crystal	symmetry	case	observed	theory	result
orthorhombic FeMgCsF6	Imma, No. 74	-	-	r2SCAN+U	mean atomic volume 15.4 Å3/atom
tetragonal TiF4	I4/mmm, No. 139	-	TiF4 (Pnma): formation enthalpy = -1649 kJ/mol (298 K, fluorine bomb calorimetry)	r²SCAN	ΔHf -3.57 eV per atom
cubic Zn2SiS4	Fd-3m, No. 227	-	-	HSE06	ΔHf -0.61 eV per atom
monoclinic Be4LiRb3As4	Cm, No. 8	-	-	r2SCAN+rVV10	G 12 GPa; modulus of elasticity 30 GPa
monoclinic RbGdC2O6	C2/c, No. 15	-	-	r2SCAN+rVV10	density ρ 4.43 g/cc; ΔE vs. competing phases -49 meV per atom; energy of cohesion 6.09 eV per atom
rhombohedral Nb4Tl4O13	R3m, No. 160	-	-	HSE06	mean atomic volume 14.3 Å3/atom
orthorhombic BiAuCs2	Cmme, No. 67	-	-	HSE06	calculated smallest direct gap 1.46 eV
trigonal FeKO2	P3121, No. 152	-	FeKO2 (Pbca): volume = 15.55 Å³/atom (diffraction)	r2SCAN+U	mean atomic volume 15.9 Å3/atom
cubic ThCu3Ca4O12	Im-3, No. 204	-	-	r²SCAN	calculated E_gap 0.82 eV
monoclinic RbCsO	C2/m, No. 12	gap: HSE06, wavelength: 589, thickness: 500	-	r2SCAN with spin-orbit coupling, by independent particles and with the shift to HSE06's gap, at 589 nm	refractive index n at 589 nm with SOC (below the direct band gap) 2.07; refractive-index anisotropy Δn at 589 nm (when below the direct energy gap, including spin-orbit effects) 0.101
RbPtP	P63/mmc	-	-	r2SCAN+rVV10	magnetization M 0.00 Bohr magnetons per atom
monoclinic CrBeCs2Cl6	P21/m, No. 11	-	-	r2SCAN+rVV10	ΔHf -1.95 eV per atom
tetragonal Zn2MgP2	P42/nmc, No. 137	-	-	r2SCAN+rVV10	calculated E_gap 1.18 eV
orthorhombic TcTaTe4	Pmmn, No. 59	-	-	r2SCAN+rVV10	magnetization M 0.00 Bohr magnetons per atom
trigonal Pb2GeTe3	P3m1, No. 156	-	-	HSE06	calculated smallest direct gap 1.04 eV
B2 BeRh	-	-	-	r²SCAN	calculated E_gap 0.00 eV
orthorhombic AlPt2Sc	Pnma, No. 62	-	-	r²SCAN	density ρ 11.43 g/cc; energy of cohesion 5.92 eV per atom; Fermi-level density of states 0.457 per eV per atom
Rb2PtP2	Cmcm	-	-	PBE	calculated E_gap 0.82 eV
tetragonal V2Be4O9	P-4, No. 81	-	-	the learned potential PET-OMATPES, at its own relaxed structure and not DFT's	V0 (MLIP-relaxed structure) 10.80 Å3/atom; MLIP formation energy (MLIP-relaxed structures) -2.592 eV per atom; ML-potential decomposition energy (negative if stable, all structures relaxed with the same potential) 119 meV per atom
LaScNi4B4	C2	-	-	PBE	magnetization M 0.00 Bohr magnetons per atom
rhombohedral SnLiN	R3m, No. 160	-	-	vdW-DF-cx	mean atomic volume 15.3 Å3/atom
ZrTi2S6	C2/m	-	-	r2SCAN+rVV10	calculated E_gap 0.47 eV
IrAsBr	P-3m1	-	-	r2SCAN+D4	density ρ 8.83 g/cc; ΔE vs. competing phases 82 meV per atom
tetragonal spinel V2MnO4	I41/a, No. 88	-	V2MnO4 (cubic spinel, Fd-3m): density = 4.76 g/cm³ (pycnometry)	r2SCAN+U	density ρ 4.72 g/cc; ΔE vs. competing phases -58 meV per atom
tetragonal Fe2LaP2	I4/mmm, No. 139	-	-	PBE	ΔHf -1.00 eV per atom
monoclinic VCo2O5	Cc, No. 9	-	-	r²SCAN	mean atomic volume 9.4 Å3/atom
trigonal Fe2Sr3TeO9	P-3c1, No. 165	-	-	r²SCAN	density ρ 5.80 g/cc; ΔE vs. competing phases -26 meV per atom; energy of cohesion 5.13 eV per atom
rhombohedral Be2Zr5C5	R-3m, No. 166	-	-	r²SCAN	ΔHf -0.81 eV per atom
PbSb2O6-type SrSb2O6	P-31m, No. 162	-	-	r²SCAN	high-frequency dielectric constant ε∞ (r2SCAN) 3.24
tetragonal Mn3Na2RbP3	P4/nmm, No. 129	-	-	r²SCAN	density ρ 3.35 g/cc; ΔE vs. competing phases 21 meV per atom; energy of cohesion 3.20 eV per atom; Fermi-level density of states 0.11 per eV per atom
Li4YAl8	I4/mmm	-	-	PBE	mean atomic volume 16.7 Å3/atom
rhombohedral CoMnSb	R-3m, No. 166	-	-	r²SCAN	density ρ 7.79 g/cc; ΔE vs. competing phases 107 meV per atom; energy of cohesion 3.58 eV per atom; Fermi-level density of states 0.47 per eV per atom